First-principles data

r²SCAN run on USiO5 [P4/n] finished: formation energy = -3.07 eV per atom
r²SCAN run on BeCeB5 [I4/mmm, No. 139] finished: formation energy = -0.39 eV per atom
r²SCAN run on TlFeF6 [R-3] finished: formation energy = -2.29 eV per atom
GGA-PBE run on Cd3Ag2Cs3F12 [P1, No. 1] finished: formation energy = -2.06 eV per atom
r²SCAN run on Bi3La3CaTe [P4/mmm, No. 123] finished: formation energy = -1.44 eV per atom
r2SCAN+rVV10 run on TaCBr [R-3m, No. 166], spin-unpolarized finished: formation energy = -0.53 eV per atom
r²SCAN run on RhCs2AsH6 [P-3m1, No. 164] finished: formation energy = -0.08 eV per atom
r²SCAN run on Cu2Ni7Mn4Ge3 [Cm, No. 8] finished: formation energy = -0.23 eV per atom
r²SCAN run on BaUO4 (barium uranate) [Pbcm, No. 57] finished: formation energy = -3.44 eV per atom [measured: formation enthalpy = -1993.8 kJ/mol, or -3.4441 eV/atom (298.15 K, solution calorimetry)]
r2SCAN+rVV10 run on CsMnF4 [P4/mbm] finished: formation energy = -3.05 eV per atom
r2SCAN+U run on LiFePO4 [Pnma] finished: formation energy = -2.36 eV per atom [measured: formation enthalpy = -1616 kJ/mol (high-temperature drop calorimetry)]
r2SCAN+U run on FeVMoO7 [P63] finished: formation energy = -2.00 eV per atom
r²SCAN run on perovskite KMgF3 [Pm-3m] finished: formation energy = -3.58 eV per atom
GGA-PBE run on UCaN2 [I41/amd, No. 141] finished: formation energy = -1.21 eV per atom
r2SCAN+U run on MgF2 [Pnma], no spin finished: formation energy = -3.79 eV per atom [measured: MgF2 (sellaite, P42/mnm): formation enthalpy = -1124.2 kJ/mol (298.15 K)]
r²SCAN run on Cr5NaSe8 [P-1, No. 2] finished: formation energy = -0.88 eV per atom